{"compound": "Pd2CdIn5", "space_group": "Amm2", "method": "DFT (r2SCAN)", "longest Cd–X distance (X = first-shell neighbor) [Å]": 2.896}
{"compound": "Sr₅Bi₂OTe", "space_group": "P4/mmm, No. 123", "method": "DFT (PBEsol)", "me* [m₀]": 0.19}
{"compound": "C24H12", "space_group": "P21/c", "system": "at 6 GPa", "experiment": "C24H12 (P21/c): optical gap = 2.8 eV (film, 100 nm, electron energy-loss spectroscopy)", "method": "rVV10", "calculated energy band gap [eV]": 1.89}
{"compound": "Na₂Li₂MgZnTe₄", "space_group": "Cm, No. 8", "system": "+1.2% strain applied along the [010] axis", "method": "DFT (r2SCAN)", "V/N [Å^3/atom]": 27.4}
{"compound": "MgAg2TeSe4", "space_group": "Imma", "system": "Imma order with 62% unlike pairs", "method": "DFT (r2SCAN)", "D(E) averaged from about 0.4 eV below to about 0.4 eV above EF [states/eV per atom]": 0.391, "energy difference ΔE with respect to the Imma arrangement having 46% dissimilar-atom pairs [meV atom⁻¹]": 10.79}
{"compound": "Zr₄NO", "space_group": "Pmmm, No. 47", "method": "DFT (PBEsol)", "D(E) averaged from about 0.4 eV below to about 0.4 eV above EF [states/eV per atom]": 0.491, "relative energy E_rel (reference: I41md ordering) [meV atom⁻¹]": 2.560}
{"compound": "Ni₂CuSn", "space_group": "Fm3̄m, No. 225", "method": "hybrid DFT (HSE06)", "remark": "doubtful: it includes the strain energy of another functional's geometry", "ΔHf [eV atom⁻¹]": -0.19}
{"compound": "VWO₅", "space_group": "Cm, No. 8", "method": "GAM", "remark": "doubtful: it includes the strain energy of another functional's geometry", "ΔHf [eV atom⁻¹]": -1.78}
{"compound": "Er3Co2Zn", "space_group": "P4/mmm", "method": "PET-OMat-S (machine-learned potential)", "elastic tensor component C44 [GPa]": 35.49, "νH": 0.304, "isotropic aggregate VP [km/s]": 3.467, "speed of sound (shear waves, polycrystal) [km/s]": 1.839, "Debye temperature derived from elastic moduli [K]": 227.9}
{"compound": "La₂Zn₅Al₃", "space_group": "P4̄m2, No. 115", "system": "under 1.5 GPa", "method": "DFT (PBEsol)", "remark": "doubtful", "D(E) averaged from about 0.2 eV below to about 0.2 eV above EF [states/eV per atom]": 0.387}
{"compound": "Zr4SnC2Se", "space_group": "P-6m2", "system": "-2.25% biaxial strain in the (0001) plane, other dimensions held", "method": "DFT (r2SCAN)", "D(E) averaged from about 0.2 eV below to about 0.2 eV above EF [states/eV per atom]": 0.325, "energy difference ΔE with respect to the unstrained lattice [meV atom⁻¹]": 19.01, "average in-plane stress (σxx + σyy)/2 (tensile > 0) [GPa]": -8.187}
{"compound": "Pb₂MgZnSe₄", "space_group": "Pm, No. 6", "method": "WC", "me* [m₀]": 0.59}